First-principles data

With TM, we obtain for CsCl-type iron monosilicide (+2% isotropic strain within the (110) plane) a cell volume per atom of 10 Å³ per atom.
With HSE06, we obtain for baddeleyite-type NOTa (+2% equibiaxial strain in (001), other strain components zero) a theoretical min. direct gap of 3.278 eV. Experimentally, unstrained NOTa (P21/c) has a smallest direct gap of 2.67 eV (powder, optical).
With PBEsol, we obtain for Br₂HK (space group I4/mcm, No. 140) a lowest Γ-point phonon frequency excluding acoustic modes (imaginary reported as negative) of 36.95 1/cm.
With PET-OMAD-S (machine-learned potential), we obtain for Pb₃SeTe₃Zn (space group Amm2, No. 38) a cell volume per atom of 31 Å³ per atom.
With HSE06, we obtain for strontium orthostannate (space group Cmce, No. 64) (-3% isotropic strain within the (100) plane) (remark: without LO-TO splitting) an ω_max(Γ) of 794 1/cm.
Calculations on Rh₃Sb (space group Pm-3m, No. 221) with WC yield a theoretical band gap Eg of 0.0 eV.
Calculations on tellurium (space group Pm-3m, No. 221) with r2SCAN yield a cell volume per atom of 32 Å³ per atom. When Te (P3221) is measured, the volume is 33.77 Å³/atom (diffraction).
With HSE06+D3(BJ), we obtain for zirconium ditelluride (space group R-3m, No. 166) (pressure: 1.5 GPa) a lowest Γ-point phonon frequency excluding acoustic modes (imaginary reported as negative) of 106.6 1/cm.